Crystal & Space group & Case & Theory & Result & experiment \\
\hline
TaMoC₂ & No. 187 & (2,2) superlattice & PBEsol & density of states within about 0.4 eV of the Fermi level 0.477 states/eV per atom & - \\
CsKCeI5Br & Cm & 1 + 1 superlattice & PBEsol & formation energy -1.58 eV/atom & - \\
CsCu₂Cl₂I & No. 11 & - & PBEsol & volume 27.8 Å³/atom & - \\
TaTiSi₂ & No. 11 & (4,4) superlattice & r²SCAN & density 7.925 g/cm³; mean distance to the nearest neighbour 2.481 Å; lattice constant a 6.472 Å; lattice constant b 3.698 Å; lattice constant c 9.979 Å; β of the conventional cell 90.02 ° & - \\
BaFeCoP2 & I-4m2 & - & MACE-MPA-0 (machine-learned potential) & shear modulus (Hill average) 49.19 GPa; Young's modulus (Hill average) 125.9 GPa; elastic constant C11 185.5 GPa; elastic constant C12 58.02 GPa; elastic constant C13 71.30 GPa; elastic constant C33 107.8 GPa & - \\
Fe3Ge & Pm-3n & - & r²SCAN & density of states within about 0.4 eV of the Fermi level 0.428 states/eV per atom; spin polarisation near the Fermi level -36.11 %; largest spin moment on one atom 2.791 μB; orbital moment of the most magnetic element 0.067 μB & Fe3Ge (Pm-3m): ordered moment 2.2 μB (for Fe, magnetization and Mossbauer spectroscopy) \\
B82-Zr₂Al & - & - & r²SCAN & density 5.641 g/cm³; mean distance to the nearest neighbour 2.874 Å; lattice constant a 4.898 Å; lattice constant c 5.936 Å; mean distance from Zr to its 11 nearest neighbours 3.103 Å & a = 4.894, c = 5.928 Å (Ni2In type); Zr2Al (phase not stated): density 5.654 g/cm³ (X-ray density) \\
CsHTe & P21/m & - & HSE06 & mean electron effective mass 0.40 m_e & - \\
Ru₆Co₄CuNi & No. 156 & (1,1) superlattice & LDA & calculated band gap 0.00 eV & - \\
IrRuO₄ & No. 14 & (1,1) superlattice & MS-PBEl & density of states within about 0.4 eV of the Fermi level 0.552 states/eV per atom & - \\
CaHfSb₂ & No. 166 & - & PET-OMat-S (machine-learned potential) & elastic constant C44 44.99 GPa; highest zone-centre vibration of the computed cell 183.6 cm⁻¹; Poisson's ratio (Hill average) 0.291; longitudinal speed of sound in a polycrystal 3.717 km/s; transverse speed of sound in a polycrystal 2.019 km/s; elastic Debye temperature 220.5 K & - \\
TaOF2 & P4/mmm & - & r²SCAN & refractive index at 589 nm 0.107; refractive index at 193 nm 1.268; extinction coefficient at 193 nm 0.657 & - \\